First-principles data

Formula  Symmetry  Case  Method  Remark  Result  observed
zinc-blende InAs  F-43m  -  PBEsol+D3(BJ)  -  atomic volume 28 Å³ per atom  volume = 27.79 Å³/atom (diffraction)
LiInFe$_4$O$_8$  F-43m, No. 216  -  rSCAN  not the ground state; doubtful  magnetization M 1.4 μB/atom  -
Zr$_5$SiN$_8$  R-3m, No. 166  -  PET-MAD-S 1.6 (machine-learned potential)  without LO-TO splitting  highest-frequency Γ mode without LO–TO splitting 832 cm⁻¹  -
SnPbSeTe  -  2D sheet  rev-vdW-DF2  doubtful  valence band maximum below the vacuum level 3.9 eV  -
TiV  Cmmm, No. 65  lattice fixed to that of TiNb  PBE  without LO-TO splitting  highest-frequency Γ mode without LO–TO splitting 175 cm⁻¹  -
HfZr2TiO8  I-42m  -  r2SCAN  without LO-TO splitting  highest-frequency Γ mode without LO–TO splitting 751 cm⁻¹  -
Cs2LiAlI6  P4/mmm  -  WC  -  ΔH$_f$ -1.5 eV/atom  -
hcp nickel  P6$_3$/mmc, No. 194  ε$_{biax}$ = -1.5% in the (0001) plane  rSCAN  -  electronic DOS in a window of about ±0.2 eV centered on the Fermi energy 1.712 states/eV per atom; near-E$_F$ spin polarization -84.40 %; maximum spin magnetic moment on a single atom 0.731 Bohr magnetons  unstrained Ni (Fm-3m): ordered moment = 0.62 μB (for Ni, neutron scattering)
Mn$_6$MgInC$_2$  Fm-3m, No. 225  FM  MS2  -  electronic DOS in a window of about ±0.2 eV centered on the Fermi energy 0.518 states/eV per atom; near-E$_F$ spin polarization -27.28 %; maximum spin magnetic moment on a single atom 3.153 Bohr magnetons  -
LuGa2AlO6  R3  -  PBE  doubtful: it includes the strain energy of another functional's geometry  ΔH$_f$ -2.4 eV/atom  -
ordered Ga$_{0.75}$Al$_{0.25}$As  Pm, No. 6  -  HSE06@PBE  -  calculated band gap 1.4 eV  Ga0.75Al0.25As (alloy, F-43m): band gap = 1.81 eV (film, 300 K, direct, reflectivity)
Hf$_3$SnO$_8$  Amm2, No. 38  -  PBE  -  lattice constant a 3.572 Å; cell length b 7.235 Å; c-axis length 10.62 Å; crystallographic density D$_x$ 9.461 g/cm³; mean nearest-neighbour distance 2.049 Å  -
InGaSe2  -  sheet, +0.75% biaxial strain in its plane  PBEsol  -  lowest optical-branch frequency at the BZ center (negative for an imaginary mode) 44.35 cm⁻¹  -
Au$_2$B$_3$  P6$_3$/mmc, No. 194  -  PET-OMat-S (machine-learned potential)  without LO-TO splitting  highest-frequency Γ mode without LO–TO splitting 522 cm⁻¹  -
CaZnSeTe  R3m, No. 160  -  PBEsol  -  lowest optical-branch frequency at the BZ center (negative for an imaginary mode) 49.18 cm⁻¹  -
CoAg  R-3m, No. 166  -  LDA  -  atomic volume 13 Å³ per atom  -
AlYO$_3$  P3m1, No. 156  ε$_{biax}$ = -1% in the (0001) plane  PET-OMat-S (machine-learned potential)  -  energy difference ΔE with respect to the unstrained lattice 2.414 meV/atom; mean in-plane stress σ$_∥$ (positive = tensile) -3.132 GPa  -
ordered AlSe$_{0.5}$S$_{0.5}$  R3m, No. 160  -  LDA  -  average electron effective mass 0.42 m0  -
VWS2Se2  P3m1  -  LDA  -  magnetization M 0.0 μB/atom  -
Sb$_3$AsSe$_3$  R3m, No. 160  -  GW (G0W0@PBE)  -  calculated smallest valence-to-conduction band gap at the same k-point 1.745 eV  -
LaLuO3  P3m1  -  rSCAN  -  ΔH$_f$ -3.8 eV/atom  -
hexagonal diamond Si  P63/mmc  +1% uniaxial strain along [1-100]  SCC-DFTB (tight binding)  without LO-TO splitting  highest-frequency Γ mode without LO–TO splitting 507 cm⁻¹  unstrained Si (4-layer polytype, P63/mmc): highest zone-centre phonon = 516 cm⁻¹ (powder, Raman at room temperature)
PtNi$_5$  P2/m, No. 10  uniaxial strain ε = +0.75% along [010]  optB88-vdW  -  magnetization M 0.6 μB/atom  -
dizinc stannate  Pbam, No. 55  ε$_{biax}$ = -0.5% in the (001) plane  PBEsol  -  energy difference ΔE with respect to the unstrained lattice 0.392 meV/atom; mean in-plane stress σ$_∥$ (positive = tensile) -1.286 GPa  -
BiRuO$_3$  R3c, No. 161  -  PBEsol  -  lattice constant a 5.735 Å; c-axis length 12.41 Å; crystallographic density D$_x$ 10.09 g/cm³; mean nearest-neighbour distance 2.098 Å; distance from oxygen to the closest atom in its first coordination shell 2.034 Å; maximum first-shell bond length around oxygen 2.053 Å  -
CoNiSi$_4$  P4/mmm, No. 123  uniaxial [001] strain of +1.5%, laterally clamped  PBE  -  mean nearest-neighbour distance 2.333 Å; distance from nickel to the closest atom in its first coordination shell 2.358 Å; maximum first-shell bond length around nickel 2.358 Å  -
cubic barium zirconium oxide  Pm-3m, No. 221  -  B3LYP  -  calculated band gap 5.0 eV  band gap = 4.93 eV (powder, diffuse reflectance)
europium digermanide  P6/mmm, No. 191  ε$_{biax}$ = +3% in the (0001) plane  PBE  -  magnetization M 2.4 μB/atom  -
Cd$_3$In$_2$GeO$_8$  Cm, No. 8  lattice fixed to that of Cd$_3$In$_2$SiO$_8$  LDA  -  mean nearest-neighbour distance 2.023 Å; average Ge-site bond length (6 nearest neighbors) 1.956 Å  -
Na$_2$H$_6$SnSe$_6$  -  2D sheet  HSE06@PBE  -  valence band maximum below the vacuum level 6.1 eV  -
InGaO$_3$  I4/mcm, No. 140  -  PBE  -  lattice constant a 5.545 Å; c-axis length 7.335 Å; crystallographic density D$_x$ 6.850 g/cm³; mean nearest-neighbour distance 2.010 Å; distance from oxygen to the closest atom in its first coordination shell 1.834 Å; maximum first-shell bond length around oxygen 2.245 Å  -
EuSn3  P4/mmm  -  r2SCAN  -  ΔH$_f$ -0.5 eV/atom  EuSn3 (AuCu3 type, Pm-3m): formation enthalpy = -50.48 kcal/mol, or -0.5473 eV/atom